MnGa4 (Im-3m), +1% biaxial strain in the (110) plane / PBEsol+DMFT (remark: not the ground state) / maximum dynamically screened moment of a d shell in the paramagnetic state: 0.639 μ_B / largest instantaneous d-shell magnetic moment: 1.985 μ_B / quasiparticle mass enhancement: 1.643
Ta7Co6 mu phase, biaxially strained by +1% in the (0001) plane / r²SCAN / unit cell dimension a: 4.984 Å / cell length c: 25.84 Å / volumetric mass density: 14.52 g cm⁻³ / average nearest-neighbor distance ⟨dNN⟩: 2.546 Å / shortest center-to-vertex distance in the Co coordination polyhedron: 2.433 Å / distance from cobalt to the furthest atom in its first coordination sphere: 3.031 Å
Zr2NiRu (Pmc21) / LDA (remark: doubtful: it includes the strain energy of another functional's geometry) / formation enthalpy: -0.46 eV/atom
Ti4BC (Imma), at 16 GPa / r²SCAN / D(E) averaged from about 0.4 eV below to about 0.4 eV above EF: 0.624 states/eV per atom
BaAuP (I-4m2), same cell size and shape as SrAuP / PET-OMat-S (machine-learned potential) / Voigt–Reuss–Hill shear modulus: 36.68 GPa / E_VRH: 96.51 GPa / elastic tensor component C11: 127.0 GPa / elastic tensor component C12: 75.41 GPa / elastic tensor component C13: 55.11 GPa / elastic tensor component C33: 160.7 GPa
ZnInAsS (R3m) / GGA-PBEsol / volumetric mass density: 4.977 g cm⁻³ / average nearest-neighbor distance ⟨dNN⟩: 2.458 Å / unit cell dimension a: 4.091 Å / cell length c: 19.83 Å / ⟨d⟩ from the Zn site to its 4 NNs: 2.451 Å
Zr5SnSi2 (I4/mcm), same cell size and shape as Ti5SnSi2 / GGA-PBEsol / D(E) averaged from about 0.4 eV below to about 0.4 eV above EF: 0.721 states/eV per atom
Y6Au4AlGa (Cmmm) / HSE06 (remark: doubtful: it includes the strain energy of another functional's geometry) / total-energy difference E − E(ordered I4/mmm): -1.797 meV atom⁻¹
ZrMo3S8 (Imm2), +2% biaxial strain in the (010) plane, other dimensions held / LDA / computed E_gap: 0.00 eV
Y2HgAl (P4/mmm), same cell size and shape as Y2ZnAl / PET-OMat-S (machine-learned potential) / elastic tensor component C44: 61.44 GPa / Hill-averaged Poisson ratio: 0.306 / longitudinal sound velocity vl (polycrystalline): 4.221 km/s / polycrystalline shear wave velocity: 2.232 km/s / elastic Debye temperature θD: 260.6 K
Hg3AsCl2Br (Pm) / r²SCAN / computed minimum direct band gap: 0.578 eV
PrNiGe (P63/mmc) / GGA-PBEsol / D(E) averaged from about 0.2 eV below to about 0.2 eV above EF: 2.693 states/eV per atom / spin polarisation near the Fermi level: 57.09 % / largest local spin magnetic moment μ_spin: 1.729 μ_B
rock-salt lead telluride (Fm-3m), sheared by +2.4% between the [110] and [001] axes / HSE06 / average nearest-neighbor distance ⟨dNN⟩: 3.259 Å / shortest center-to-vertex distance in the Pb coordination polyhedron: 3.259 Å / distance from lead to the furthest atom in its first coordination sphere: 3.259 Å
NaInMoF6 (P312) / GGA-PBEsol / incompressibility: 23 GPa
TaZn7 (Fm-3m), under uniaxial strain of -1.5% in the [111] direction / GGA-PBEsol (remark: doubtful) / energy difference ΔE with respect to the unstrained lattice: 2.089 meV atom⁻¹
AuPd2In2 (I4mm), same cell size and shape as AuCu2In2 / LDA / D(E) averaged from about 0.2 eV below to about 0.2 eV above EF: 0.427 states/eV per atom
Ti6Al2O (P-3m1), at 3 GPa / vdW-DF-cx / average volume per atom: 14.6 Å^3/atom
C3H20N4S10 (Fmm2) / HSE06+D3 (remark: doubtful) / hole eff. mass (directional harmonic avg.): 5.350 m_0
Na2Se5 (C2/m), +2.25% shear strain between [001] and [010] / HSE06 / lowest photon energy hν with α ≥ 10 μm⁻¹: 2.011 eV / optical reflectivity at a wavelength of 589 nm: 34.95 % / n(589 nm): 3.796 / imaginary part of the refractive index at 589 nm: 0.584 / n(193 nm): 1.461 / imaginary part of the refractive index at 193 nm: 1.481
ScRh2Ga (Cmcm) / GGA-PBEsol (remark: without LO-TO splitting) / maximum zone-center phonon frequency (no LO-TO splitting): 278 1/cm
Au2Nb2SeS5 (Cm) / WC (remark: doubtful: it includes the strain energy of another functional's geometry) / formation enthalpy: -0.69 eV/atom
RaMoF6 (R-3m), -1% biaxial strain in the (11-20) plane / GGA-PBEsol / magnetic moment per atom: 0.25 μB/atom
GaB4As3PSb (P1), +1% biaxial strain in the (100) plane / BLYP / computed minimum direct band gap: 2.080 eV
YLuO3 (Pnma), +3% biaxial strain in the (100) plane / GGA-PBEsol / average volume per atom: 13.8 Å^3/atom
C10H8I2N2Pt (C2/c), at 0.5 GPa / rVV10 (remark: doubtful) / average electron effective mass: 2.61 m_0
AlSbSe (Cm) / rev-vdW-DF2 / formation enthalpy: -0.47 eV/atom
C8H18N2Te4 (C2/m) / DD-RSH-CAM / computed E_gap: 2.23 eV
PdNiPtSi2 (Pmc21), biaxially strained by +2.4% in the (100) plane / r²SCAN / average volume per atom: 13.5 Å^3/atom
FeNi2Au (R-3m) / EAM (force field) / average volume per atom: 12.9 Å^3/atom
triclinic magnesium pyrovanadate, under uniaxial strain of +0.5% in the [010] direction / SevenNet-0 (machine-learned potential) / average volume per atom: 12.7 Å^3/atom [experimental value: unstrained Mg2V2O7 (P-1): volume = 12.13 Å³/atom (diffraction)]
NbPtAg3Pd (Pm), Pm order / HSEsol / D(E) averaged from about 0.4 eV below to about 0.4 eV above EF: 0.508 states/eV per atom
Ge3Pb4C3 (R3m) / r²SCAN / average volume per atom: 21.9 Å^3/atom